Compound & Space group & System & Theory & Computed minimum direct energy gap [eV] & expt. \\
\hline
Li$_{6}$MgCl$_{8}$ & #225 & - & PBE0@PBE & 8.563 & - \\
HfZr$_{2}$TiO$_{8}$ & #121 & ε$_{biax}$ = -2% in the (110) plane & HSE & 5.215 & - \\
Mo$_{2}$SSe$_{3}$ & #156 & ε$_{biax}$ = +3% in the (0001) plane & LDA & 0.959 & - \\
rock-salt KCl & Fm-3m & at 4 GPa & GW (G0W0 from LDA) & 8.574 & KCl (NaCl type, Fm-3m) at ambient pressure: band gap = 8.5 eV \\
Pb$_{2}$HfTiO$_{6}$ & #123 & relaxed from P4/mmm & TPSS & 1.698 & - \\
MgCd$_{3}$S$_{2}$Se$_{2}$ & #8 & - & HSE06@PBE & 2.064 & - \\
PbHgSe$_{2}$ & #8 & - & HSE06@PBE & 1.452 & - \\
LiCl & #186 & - & PBE+D3(BJ) & 5.996 & LiCl (Fm-3m): band gap = 9.4 eV \\
Zn$_{2}$HfPbO$_{6}$ & #146 & - & PBE0@PBE & 4.040 & - \\
zinc-blende GaN & #216 & - & PBE0 & 3.585 & band gap = 3.23 eV (zincblende, 298 K) \\
GeSi$_{2}$ & #164 & - & B3PW91 & 2.330 & - \\
trigonal Se & P3221 & +1% biaxial strain in the (0001) plane & LDA+SOC & 0.887 & unstrained Se (P3221): smallest direct gap = 1.95 eV (at an unstated temperature) \\